First-principles data

At the r²SCAN+rVV10 level, tetragonal cesium copper aluminum chloride Cs2CuAlCl6 [#121] shows a volume of 35 Å³/atom.

In experiments on PtO2 (Pa-3), the bulk modulus is 314 GPa. At the r2SCAN level, cubic platinum oxide PtO2 [#205] shows a bulk modulus of 289 GPa.

According to r2SCAN, triclinic potassium copper manganese fluoride K3Cu3MnF12 [#2] has a density of 3.78 g/cm³, an energy above competing phases of 22 meV/atom and a cohesive energy of 3.95 eV/atom.

According to r²SCAN+U, cubic rubidium cobalt chloride Rb2CoCl6 [#225] has a volume of 26 Å³/atom.

According to r²SCAN+rVV10, NH4FeCl4 [I41/a] has a largest atomic moment of 3.80 μB, a magnetisation of 0.00 T and a lead of parallel spins over the best other order of -2 meV per magnetic atom.

At the r²SCAN+U level, monoclinic sodium nickel tin oxide Na6Ni3Sn7O20 [#6] (remark: the magnetic order is undecided) shows a net moment of 0.1 μB/atom.

At the r2SCAN level, tetragonal LuScPtZn intermetallic [#129] shows an energy of formation of -0.9 eV/atom.

At the r²SCAN+U level, rhombohedral scandium chromium fluoride ScCrF6 [#155] shows a volume of 13 Å³/atom.

According to r2SCAN, beta-NaFeO2-type MgSiN2 has a net moment of 0.0 μB/atom.

At the HSE06 level, rhombohedral lithium titanium tungsten oxide Li2TiWO6 [#146] shows a calculated band gap of 4.5 eV.

According to r2SCAN, triclinic PSOF7 [#1] has an energy of formation of -2.3 eV/atom.

At the HSE06 level, tetragonal sodium aluminum sulfide NaAlS2 [#122] shows a net moment of 0.0 μB/atom.

When CoBr2 (P-3m1) is measured, the ordered moment is 2.8 μB (for Co, neutron diffraction). According to r²SCAN+U+rVV10, orthorhombic cobalt bromide CoBr2 [#58] has a largest atomic moment of 2.65 μB, a magnetisation of 0.00 T and a lead of parallel spins over the best other order of -36 meV per magnetic atom.

According to r2SCAN, rhombohedral AgBe2BO3F2 [#155] has a volume of 10 Å³/atom.

According to r2SCAN, tetragonal Mn2Co intermetallic [#139] has a volume of 13 Å³/atom.

According to r2SCAN, LaCdSbO [P4/nmm] has an electronic permittivity by r2SCAN of 10.28.